B2Al6N4Sb3As in Cm by PBEsol → electronic DOS in a window of about ±0.4 eV centered on the Fermi energy 0.196 states/eV per atom
MnIr2Zn in R-3m by PBEsol → electronic DOS in a window of about ±0.4 eV centered on the Fermi energy 0.619 states/eV per atom, highest spin moment of any atom 3.048 μ_B
Sn2CuCo9 in P-3m1 by r2SCAN → electronic DOS in a window of about ±0.4 eV centered on the Fermi energy 0.809 states/eV per atom, near-EF spin polarization -61.01 %, highest spin moment of any atom 2.105 μ_B
In3Cu4Ni4Pd in P3m1, external pressure of 6 GPa by r2SCAN → electronic DOS in a window of about ±0.4 eV centered on the Fermi energy 0.488 states/eV per atom
ZrTiVN3 in P-3m1, P-3m1 order with 33% unlike pairs by rSCAN → electronic DOS in a window of about ±0.4 eV centered on the Fermi energy 0.539 states/eV per atom
Al10RhCuNi8 in I4/mmm by PBEsol → electronic DOS in a window of about ±0.4 eV centered on the Fermi energy 0.424 states/eV per atom
In5BN5Sb in Cm by TM → electronic DOS in a window of about ±0.4 eV centered on the Fermi energy 0.162 states/eV per atom
Sr2CuFeO3Se in P4/nmm by r2SCAN → electronic DOS in a window of about ±0.4 eV centered on the Fermi energy 0.170 states/eV per atom, near-EF spin polarization -54.50 %, highest spin moment of any atom 3.921 μ_B; vs observed: ordered moment = 4.07 μB (for Fe, 1.5 K, neutron powder diffraction)